Simulation summary

When Cs$_4$NpCl$_7$ in C2/m is calculated with r2SCAN+rVV10 shifted to the HSE06 gap, the index of refraction at 23° to the b-axis for a wavelength of 589 nm is 1.61, the n (λ = 589 nm, E at 54° to a) is 1.62 and the n (λ = 589 nm, E at 26° to c) is 1.64. We ran r2SCAN+rVV10 shifted to the HSE06 gap on C$_{10}$H$_7$Br$_3$N$_2$O in P$\bar{1}$ and found that its index of refraction at 42° to the b-axis for a wavelength of 589 nm is 1.75, its n (λ = 589 nm, E at 26° to a) is 2.13 and its n (λ = 589 nm, E at 27° to c) is 2.34. When KHgCrCl$_6$ in P$\bar{3}$1c is calculated with r2SCAN+U+rVV10 shifted to the HSE06 gap, the n$_o$(589 nm) is 1.90 and the real part of the refractive index for E ∥ c at 589 nm is 1.83. We ran r2SCAN+rVV10 shifted to the HSE06 gap on FrPmSe$_2$ in R$\bar{3}$m and found that its n$_o$(589 nm) is 2.50 and its real part of the refractive index for E ∥ c at 589 nm is 2.41. When K$_4$Na$_2$TeO$_6$ in P2$_1$/c is calculated with r2SCAN shifted to the HSE06 gap, the refractive index (589 nm, nearly ⊥ ab plane) is 1.70, the refractive index for 589 nm light polarised parallel to the b-axis is 1.71 and the n (λ = 589 nm, E at 4° to a) is 1.72. We ran r2SCAN shifted to the HSE06 gap on niobium dioxyfluoride in Imma and found that its refractive index n along [100] at λ = 589 nm is 2.33, its refractive index for 589 nm light polarised parallel to the b-axis is 2.05 and its real part of the refractive index for E ∥ c at 589 nm is 1.96. When CsAu2As in Cmcm is calculated with r2SCAN+rVV10 shifted to the HSE06 gap, the refractive index n along [100] at λ = 589 nm is 4.21, the refractive index for 589 nm light polarised parallel to the b-axis is 2.67 and the real part of the refractive index for E ∥ c at 589 nm is 2.87. When Mg$_3$Zn$_3$As$_4$ in Cm is calculated with r2SCAN shifted to the HSE06 gap, the refractive index for 589 nm light polarised parallel to the b-axis is 3.84, the n (λ = 589 nm, E at 3° to c) is 3.88 and the n (λ = 589 nm, E nearly ⊥ bc) is 4.10. When MnTiF6 in R-3 is calculated with r2SCAN+U shifted to the HSE06 gap, the n$_o$(589 nm) is 1.61 and the real part of the refractive index for E ∥ c at 589 nm is 1.62. We ran r2SCAN+rVV10 shifted to the HSE06 gap on Cs2CdCrS4 in Fddd and found that its refractive index n along [100] at λ = 589 nm is 2.35, its refractive index for 589 nm light polarised parallel to the b-axis is 2.27 and its real part of the refractive index for E ∥ c at 589 nm is 2.27. We ran r2SCAN shifted to the HSE06 gap on cesium hexafluoroantimonate in R$\bar{3}$m and found that its n$_o$(589 nm) is 1.43 and its real part of the refractive index for E ∥ c at 589 nm is 1.44. In experiments on CsSbF6 (R-3), the refractive index is 1.4 (powder, at 589 nm, in the basal plane, grain immersion in white light) and the refractive index is 1.406 (powder, at 589 nm, along c, grain immersion in white light). We ran r2SCAN shifted to the HSE06 gap on DyBi2O4Cl in P4/mmm and found that its n$_o$(589 nm) is 2.32 and its real part of the refractive index for E ∥ c at 589 nm is 2.25.